First-principles data

Task: estimate the DFT (r2SCAN) result for CuMg$_{2}$InSe$_{4}$ (Cm).
Answer: energy of formation -1.0 eV/atom

Task: estimate the DFT (r2SCAN) result for La$_{2}$InSb (Cmcm).
Answer: density 6.14 g/cm³, energy above competing phases 26 meV/atom, cohesive energy 4.27 eV/atom and states at Fermi level 0.44 per eV per atom

Q: What does hybrid DFT (HSE06) give for ThOTe (thorium oxide telluride) (P4/nmm)?
A: The calculated band gap is 1.4 eV.
Experiment gives it an optical gap of 1.45 eV (at an unstated temperature, by optical absorption, on a single crystal).

Task: estimate the DFT (r2SCAN) result for NaBa16Ag7Sc8O32 (I4/mmm).
Answer: energy of formation -2.7 eV/atom

Q: What does band alignment (HSE06, as a correction to r²SCAN) give for the (110) face of Lu$_{2}$MoO$_{6}$ (C2/c) (remark: about 1.5 eV more on a face of like energy)?
A: The barrier for electrons from cubic SiC by HSE06 is -1.25 eV and the limiting barrier from cubic SiC by HSE06 at the most stable face is -1.25 eV.

Q: What does DFT (r2SCAN) give for FeAl$_{15}$Sn$_{8}$O$_{32}$ (P1)?
A: The bulk modulus is 64 GPa.

Q: What does r²SCAN+U give for MnTi$_{2}$O$_{4}$ (I4$_{1}$/a)?
A: The shear modulus is 50 GPa and the Young's modulus is 135 GPa.

Q: What does DFT (r2SCAN) give for Ce2AuO2 (I4/mmm)?
A: The density is 8.39 g/cm³, the energy above competing phases is 3 meV/atom, the cohesive energy is 6.12 eV/atom and the states at Fermi level is 0.58 per eV per atom.

Q: What does the study of a defect (r²SCAN, against HSE06's band edges) give for a Sc$_{i}$ center in dolomite-type SrSn(BO$_{3}$)$_{2}$?
A: The defect's formation energy in mid-gap, under the growth that favours it is 3.68 eV and the interstitial's formation energy in mid-gap, from its element is -1.64 eV.

Q: What does HSEsol give for Sr8Ca15CrSb16 (Cm)?
A: The volume is 35 Å³/atom.

Task: estimate the DFT (r2SCAN) result for Cu$_{2}$GeTe$_{3}$ (copper germanium telluride) (Imm2).
Answer: volume 27 Å³/atom

Task: estimate the hybrid DFT (HSE06) result for LiAlTe$_{2}$ (lithium aluminum ditelluride) (I-42d).
Answer: calculated least direct gap 3.08 eV and calculated band gap with spin-orbit coupling 2.84 eV